Calculated properties

Q: What does HSE06 give for Al4 O8 Ti1 (space group C2/m, No. 12)?
A: The computed largest eigenvalue gap in the neighborhood of the Fermi level is 4.260 eV and the computed energy separation between the highest filled and lowest empty states is 4.260 eV.

Q: What does revPBE0 give for Cl substituting for O (site 1 of 2) in CaNi4O8 (space group R-3m) (1 in 16)?
A: The computed largest eigenvalue gap in the neighborhood of the Fermi level is 1.995 eV, the computed energy separation between the highest filled and lowest empty states is 1.995 eV, the cell spin magnetic moment is 5 Bohr magnetons and the largest on-site spin moment is 1.736 Bohr magnetons.

Q: What does HSE06 give for H at the O position (site 1 of 3) in Mg5 O6 Zn1 (space group R32, No. 155) (1/24 substitution)?
A: The computed largest eigenvalue gap in the neighborhood of the Fermi level is 4.401 eV and the computed energy separation between the highest filled and lowest empty states is 0.000 eV.

Task: estimate the CAM-B3LYP result for Sn substituting for Al in SrAl2S4 (space group Cccm) (1 in 12) (remark: doubtful).
Answer: computed largest eigenvalue gap in the neighborhood of the Fermi level 3.604 eV

Q: What does HSE06+D3(BJ) give for SnGeSSe3 (space group P3m1)?
A: The computed largest eigenvalue gap in the neighborhood of the Fermi level is 0.551 eV and the computed energy separation between the highest filled and lowest empty states is 0.551 eV.

Task: estimate the HSE06 result for Rb at the Cs position in Cl3 Cs1 Yb1 (space group R-3m, No. 166) (1/7 substitution).
Answer: computed largest eigenvalue gap in the neighborhood of the Fermi level 2.985 eV and computed energy separation between the highest filled and lowest empty states 2.985 eV

Q: What does PBEsol give for Cs at the Ba position (10-fold site) in B2 Ba4 N4 O1 (space group Cmce, No. 64) (1/16 substitution)?
A: The computed largest eigenvalue gap in the neighborhood of the Fermi level is 2.905 eV and the computed energy separation between the highest filled and lowest empty states is 0.000 eV.

Task: estimate the HSE06 result for the neutral F interstitial in ordered Sc0.4Ga0.4Al0.2N (space group R3m, No. 160) (periodic cell with 40 atoms) (remark: doubtful: the cell, or its vacuum, may be too small for this result).
Answer: computed largest eigenvalue gap in the neighborhood of the Fermi level 1.536 eV

Q: What does HSE06 give for a neutral Hg interstitial in CsHg2InTe4 (space group I222) (32-atom cell)?
A: The computed largest eigenvalue gap in the neighborhood of the Fermi level is 2.233 eV and the computed energy separation between the highest filled and lowest empty states is 2.233 eV.

Task: estimate the r2SCAN0 result for In5 N6 Sc1 (space group P3m1, No. 156).
Answer: computed largest eigenvalue gap in the neighborhood of the Fermi level 2.137 eV and computed energy separation between the highest filled and lowest empty states 2.137 eV

Task: estimate the PBE0-1/3 result for Ti at the Cu position in chalcopyrite CuAlTe2 (1/8 substitution) (remark: doubtful).
Answer: computed largest eigenvalue gap in the neighborhood of the Fermi level 1.492 eV and computed energy separation between the highest filled and lowest empty states 1.492 eV
As measured, undoped CuAlTe2 (I-42d) has a band gap of 2.06 eV.

Task: estimate the r2SCAN result for Hg at the Cd position (site 4 of 4) in ordered Cd0.8Zn0.2S0.8Se0.2 (space group Imm2, No. 44) (1/12 substitution).
Answer: computed largest eigenvalue gap in the neighborhood of the Fermi level 1.319 eV and computed energy separation between the highest filled and lowest empty states 1.319 eV

Q: What does HSE06 give for Sb at the Se position in Ag1 Ga1 S1 Se1 (space group I212121, No. 24) (doped with 25% antimony)?
A: The computed largest eigenvalue gap in the neighborhood of the Fermi level is 0.898 eV and the computed energy separation between the highest filled and lowest empty states is 0.000 eV.
As measured, Ag1 Ga1 S1 Se1 (alloy, I-42d) has a band gap of 2.33 eV (nanostructure, UV-vis absorption edge extrapolation).

Task: estimate the r2SCAN+D3(BJ) result for tetradymite-type Sb2SeTe2.
Answer: computed largest eigenvalue gap in the neighborhood of the Fermi level 0.216 eV and computed energy separation between the highest filled and lowest empty states 0.216 eV
Experiment gives it a band gap of 0.34 eV (296 K, optical transmission).

Task: estimate the r2SCAN result for Cu10In5B5Se18Br2 (space group P1) (close pair).
Answer: computed largest eigenvalue gap in the neighborhood of the Fermi level 0.575 eV and computed energy separation between the highest filled and lowest empty states 0.575 eV

Q: What does HSE06 give for neutral antisite Cd on the Hg sublattice (next to 1 Se and 3 Te) in Cd4 Hg2 Se1 Te5 (space group P3m1, No. 156) (periodic cell with 36 atoms)?
A: The computed largest eigenvalue gap in the neighborhood of the Fermi level is 0.769 eV and the computed energy separation between the highest filled and lowest empty states is 0.769 eV.

Q: What does HSE06 give for Pb at the Al position in Al1 Cu1 Te4 Zn2 (space group I-42m, No. 121) (1/5 substitution)?
A: The computed largest eigenvalue gap in the neighborhood of the Fermi level is 1.058 eV, the computed energy separation between the highest filled and lowest empty states is 0.393 eV, the cell spin magnetic moment is 1 Bohr magnetons and the largest on-site spin moment is 0.114 Bohr magnetons.

Task: estimate the LDA result for Ge1 Ni1 O4 Zn1 (space group Cmcm, No. 63) (remark: not the ground state).
Answer: computed largest eigenvalue gap in the neighborhood of the Fermi level 0.348 eV and computed energy separation between the highest filled and lowest empty states 0.348 eV

Task: estimate the HSE06 result for Be substituting for Mg (next to 5 S and 1 Se) in Mg4Pb4S7Se (space group C2/m) (1 in 8).
Answer: computed largest eigenvalue gap in the neighborhood of the Fermi level 1.270 eV and computed energy separation between the highest filled and lowest empty states 1.270 eV

Task: estimate the HSE06 result for the neutral O interstitial in Ag1 I6 Na2 Y1 (space group R3, No. 146) (periodic cell with 30 atoms).
Answer: computed largest eigenvalue gap in the neighborhood of the Fermi level 3.366 eV and computed energy separation between the highest filled and lowest empty states 3.366 eV

Task: estimate the DD-PBE0 result for monoclinic Sc2O3.
Answer: computed largest eigenvalue gap in the neighborhood of the Fermi level 5.649 eV and computed energy separation between the highest filled and lowest empty states 5.649 eV
Experiment gives Sc2O3 (bixbyite, Ia-3) a band gap of 6.3 eV.

Q: What does r2SCAN0 give for neutral antisite Se on the Ga sublattice (site 4 of 4) in ordered GaSe0.75S0.25 (space group C2/m, No. 12) (periodic cell with 32 atoms) (remark: doubtful)?
A: The computed largest eigenvalue gap in the neighborhood of the Fermi level is 1.806 eV.

Q: What does HSE06 give for Hg2Zn3Te5 (space group Cm)?
A: The computed largest eigenvalue gap in the neighborhood of the Fermi level is 0.956 eV and the computed energy separation between the highest filled and lowest empty states is 0.956 eV.

Task: estimate the r2SCAN result for hexagonal diamond Si (space group P63/mmc).
Answer: computed largest eigenvalue gap in the neighborhood of the Fermi level 0.618 eV and computed energy separation between the highest filled and lowest empty states 0.618 eV
Measurements on it find a band gap of 1.2 eV (4-layer polytype, optical transmission).